Q: What does PET-OMat-S (machine-learned potential) give for cubic Ba2Os2O7 in Fd-3m (remark: without LO-TO splitting)?
A: The highest Γ-point phonon frequency is 526 1/cm.

Task: estimate the MACE-MPA-0 (machine-learned potential) result for rhombohedral Sc2Ir3Pb2 in R3m (remark: without LO-TO splitting).
Answer: highest Γ-point phonon frequency 216 1/cm

Q: What does DFT (PBEsol) give for orthorhombic TaVW6 in Cmmm (remark: without LO-TO splitting)?
A: The highest Γ-point phonon frequency is 280 1/cm.

Q: What does PET-OMat-S (machine-learned potential) give for monoclinic Ca2MoRuO6 in C2/m (remark: doubtful: it relaxed to a cell whose proportions differ from the given one's by over 8%; without LO-TO splitting)?
A: The highest Γ-point phonon frequency is 621 1/cm.

Q: What does SevenNet-0 (machine-learned potential) give for orthorhombic Ni2AgCu6Sn3 in Imm2 (remark: without LO-TO splitting)?
A: The highest Γ-point phonon frequency is 200 1/cm.

Measurements on Mg2SnS4 (Pnma) find a highest zone-centre phonon of 400 cm⁻¹ (Raman).
Q: What does BLYP+D3(BJ) give for Mg2SnS4 in I-42m (remark: without LO-TO splitting)?
A: The highest Γ-point phonon frequency is 381 1/cm.

Task: estimate the PET-MAD-S 1.6 (machine-learned potential) result for Hf4MoGe3 in I4/mcm (remark: without LO-TO splitting).
Answer: highest Γ-point phonon frequency 264 1/cm

Task: estimate the optB88-vdW result for tetragonal CdPbAs2 in I-42d (remark: without LO-TO splitting).
Answer: highest Γ-point phonon frequency 189 1/cm